Task: estimate the GAM result for Zr2C [Pnma].
Answer: volume 17.1 Å³ per atom

Q: What does DFT-PBEsol give for CoIrF6 [P-3]?
A: The volume is 11.7 Å³ per atom.

Task: estimate the SevenNet-0 (machine-learned potential) result for Cs4PtO4 [C2/m] ((001)-plane biaxial strain: +3%).
Answer: volume 27.3 Å³ per atom

Task: estimate the PET-OMAD-S (machine-learned potential) result for SrAgAl3Ga3 [P4mm] ((100)-plane biaxial strain: -1.5%).
Answer: volume 19.6 Å³ per atom

Task: estimate the MACE-MPA-0 (machine-learned potential) result for Pd5P [Cmme].
Answer: volume 15.2 Å³ per atom

Task: estimate the AM05 result for Hf2Ni3Si4 [P-3m1].
Answer: volume 15.0 Å³ per atom

Task: estimate the SevenNet-l3i5 (machine-learned potential) result for Ni4IrPdGe2 [P-4m2].
Answer: volume 12.9 Å³ per atom

Task: estimate the DFT (LDA) result for WSi [P2_13].
Answer: volume 14.0 Å³ per atom

Task: estimate the SOGGA11 result for Pb5SnZnSe7 [R3m] (at 6 GPa).
Answer: volume 24.4 Å³ per atom

Measurements on CO2 (Pa-3) find a volume of 14.82 Å³/atom (150 K, diffraction).
Task: estimate the r2SCAN+D4 result for CO2-III.
Answer: volume 14.0 Å³ per atom

Task: estimate the DFT (LDA) result for YCrRh6 [P4/mmm].
Answer: volume 14.1 Å³ per atom

Q: What does DFT-r2SCAN give for YZnSn [P6_3/mmc] ((0001)-plane biaxial strain: -0.5%)?
A: The volume is 22.5 Å³ per atom.

Q: What does DFT-PBEsol give for Cu3Ag3In2 [R-3m] (-1.5% biaxial strain in the (10-10) plane)?
A: The volume is 15.7 Å³ per atom.

Q: What does MACE-MPA-0 (machine-learned potential) give for Ti6Al2O [P-3m1] (at 6 GPa)?
A: The volume is 14.6 Å³ per atom.

Task: estimate the vdW-DF-cx result for CaRhIn [Pnma].
Answer: volume 21.5 Å³ per atom

Task: estimate the SG4 result for HfZrSi4C6 [Cm].
Answer: volume 11.9 Å³ per atom

Q: What does DFT-r2SCAN give for VSi2C3 [Cmc2_1] (Cmc21 ordering, 56% unlike pairs)?
A: The volume is 10.9 Å³ per atom.

Q: What does DFT (LDA) give for SrTiIrAl [F-43m]?
A: The volume is 17.2 Å³ per atom.

When unstrained BaSi2 (P-3m1) is measured, the volume is 25.20 Å³/atom (diffraction).
Q: What does PET-OMat-S (machine-learned potential) give for trigonal BaSi2 [P-3m1] (+0.75% biaxial strain in the (11-20) plane)?
A: The volume is 26.0 Å³ per atom.

Task: estimate the DFT-PBEsol result for MgMn2Hg2Te5 [Cm].
Answer: volume 32.4 Å³ per atom

Task: estimate the mBEEF result for La2Cu4GeSb3 [P-4m2].
Answer: volume 20.5 Å³ per atom

Q: What does PET-OMat-S (machine-learned potential) give for AuAg2Sn4 [C2/m] (+1.5% biaxial strain in the (001) plane)?
A: The volume is 24.5 Å³ per atom.

Task: estimate the DFT-PBEsol result for Fe5Si7 [I4mm] ((001)-plane biaxial strain: -2%).
Answer: volume 12.2 Å³ per atom

Q: What does DFT-PBEsol give for CdSnO2 [Pmn2_1]?
A: The volume is 15.3 Å³ per atom.